monoclinic CsCl2 (C2/m) was studied in BEEF-vdW, where its calculated lowest direct band-gap energy E_dir equals 2.270 eV.
Within HSE, cubic Cs3NaTe (Pm-3m) is found to have a ΔHf of -0.6 eV atom⁻¹.
Within r²SCAN, tetragonal Ti2VSi2 (P4/mbm) (+1% axial strain in the [110] direction) is found to have an atomic volume of 14 A^3/atom.
tetragonal TiPtZn (P4mm) was studied in HSE, where its atomic volume equals 15 A^3/atom.
tetragonal MgAgP (P4/nmm) was studied in PET-OMAD-S (machine-learned potential), where its atomic volume equals 17 A^3/atom.
Within SCAN, tetragonal Zr4MgSn (I422) is found to have a calculated VBM–CBM gap of 0.0 eV.
stannite Cu2CdGeS4 was studied in PBE0, where its calculated lowest direct band-gap energy E_dir equals 2.290 eV. Experimentally, Cu2CdGeS4 (orthorhombic wurtzite-like, Pmn21) has a band gap of 2.05 eV (quoted from earlier experiment).
Within HISS, tetragonal TaRuRh2 (P4/mmm) is found to have an atomic volume of 14 A^3/atom.